Simulation summary

* BaGeLi2S4 (space group I-42m): PBE mean atomic volume 22.9 A^3/atom
* ordered Si0.75Ge0.25O2 (space group P-4m2): PBEsol mean atomic volume 18.0 A^3/atom
* ordered LiAl0.75Ga0.25C (space group P-43m): LDA mean atomic volume 9.5 A^3/atom
* CsRbNi2Cl6 (space group P-6m2): PET-OMat-S (machine-learned potential) mean atomic volume 26.8 A^3/atom
* Si4TaW (space group Cmmm): SevenNet-0 (machine-learned potential) mean atomic volume 14.4 A^3/atom
* lanthanum lutetium oxide (space group P3m1): MACE-MPA-0 (machine-learned potential) mean atomic volume 14.7 A^3/atom
* cubic perovskite strontium stannate: SevenNet-l3i5 (machine-learned potential) mean atomic volume 13.9 A^3/atom [measured: SrSnO3 (Pnma): volume 13.13 Å³/atom (diffraction)]
* Hg4SeTe3 (space group Pmm2): LDA mean atomic volume 32.4 A^3/atom
* ordered Cd0.5Zn0.5S0.5Se0.5 (space group P3m1): PBEsol mean atomic volume 23.4 A^3/atom
* Ge2HfO8Sn (space group P2): SevenNet-l3i5 (machine-learned potential) mean atomic volume 11.0 A^3/atom
* CdZnSe2 (space group Pmn21): Stillinger-Weber (force field) mean atomic volume 25.1 A^3/atom
* Li3AgPCl (space group R3m): PET-OMat-S (machine-learned potential) mean atomic volume 20.5 A^3/atom
* SnGeO4 (space group I41md): rigid-ion Morse (force field) mean atomic volume 10.7 A^3/atom
* orthorhombic barium bromide (space group Pnma): PBEsol mean atomic volume 33.1 A^3/atom [measured: volume 33.90 Å³/atom (diffraction)]
* Sb2SnTe4 (space group R-3m): r2SCAN+rVV10 mean atomic volume 32.7 A^3/atom [measured: volume 31.94 Å³/atom (diffraction)]
* GeSiTi (space group Fdd2): SevenNet-0 (machine-learned potential) mean atomic volume 15.1 A^3/atom